Calculated properties

compound	space group	measured	method	result
CdSb-type zinc monoantimonide	-	shear modulus 32.2 GPa (at 300 K, from ultrasonic elastic constants), Young's modulus 80.6 GPa (single crystal, 300 K, Hill average of ultrasonic elastic constants), Poisson's ratio 0.253 (single crystal, 300 K, Hill average of ultrasonic elastic constants)	revPBE+D3	isotropic shear modulus 30.7 GPa; isotropic modulus of elasticity E 78.5 GPa; ν (polycrystalline) 0.279; elastic stiffness constant C11 98.3 GPa; elastic stiffness constant C12 36.8 GPa; elastic stiffness constant C13 37.6 GPa
boron carbide	Cm	B4C (R-3m): shear modulus 199 GPa (ceramic), Young's modulus 450 GPa, Poisson's ratio 0.18	revPBE+D3	isotropic shear modulus 203 GPa; isotropic modulus of elasticity E 476 GPa; ν (polycrystalline) 0.173